DFT results

Q: What does HSE06@PBE give for Al3As2In3P4 (space group Cm) (+0.8% equibiaxial strain in (010))?
A: The theoretical smallest direct gap is 2.056 eV.

Task: estimate the PBE result for trigonal Te (space group P3121).
Answer: theoretical smallest direct gap 0.192 eV
Experimentally, it has a band gap of 0.33 eV.

Q: What does HSE06@PBE give for BaPbSn2O6 (space group P4/mmm)?
A: The theoretical smallest direct gap is 3.110 eV.

Task: estimate the PBE result for C5PbSi4 (space group R3m) (-3.6% equibiaxial strain in (0001)) (remark: doubtful: the gap is so narrow that the bands may be crossed or inverted).
Answer: theoretical smallest direct gap 0.222 eV

Task: estimate the HSEsol result for O4TiZr (space group Pmmn).
Answer: theoretical smallest direct gap 3.720 eV
Experimentally, O4TiZr (alloy, Pbcn) has a band gap of 3.65 eV (diffuse reflectance at room temperature).

Q: What does LDA+U give for CdSSeZn (space group Pmm2) ((001) plane strained biaxially by -3%, remaining dimensions unchanged)?
A: The theoretical smallest direct gap is 1.082 eV.
When Cd0.5Zn0.5S0.5Se0.5 (wurtzite, P63mc) is measured, the band gap is 2.45 eV (film, 300 K, optical transmission).

Q: What does GFN1-xTB (tight binding) give for MoSSe (space group P-6m2) (under uniaxial strain of -1% in the [0001] direction) (remark: doubtful: it relaxed to a cell whose proportions differ from the given one's by over 8%)?
A: The theoretical smallest direct gap is 0.578 eV.

Task: estimate the GW (G0W0@PBE) result for cubic SrTiO3 (space group Pm-3m) (at 4.5 GPa).
Answer: theoretical smallest direct gap 3.729 eV
Experiment gives SrTiO3 (cubic perovskite, Pm-3m) at ambient pressure a smallest direct gap of 3.75 eV (Γ-Γ).

Task: estimate the PBE result for GeO5W (space group I4mm) (at 2 GPa).
Answer: theoretical smallest direct gap 2.233 eV

Task: estimate the optB88-vdW result for KBr (space group Pm-3m).
Answer: theoretical smallest direct gap 4.470 eV
In experiments on KBr (Fm-3m), the band gap is 7.4 eV.

Q: What does PBE give for rorisite (CaClF) (space group P4/nmm) (+3.6% equibiaxial strain in (100))?
A: The theoretical smallest direct gap is 5.635 eV.

Q: What does LAK give for Ge3N8Si2Sn (space group Pm) (+3% shear deformation between [010] and [001])?
A: The theoretical smallest direct gap is 2.813 eV.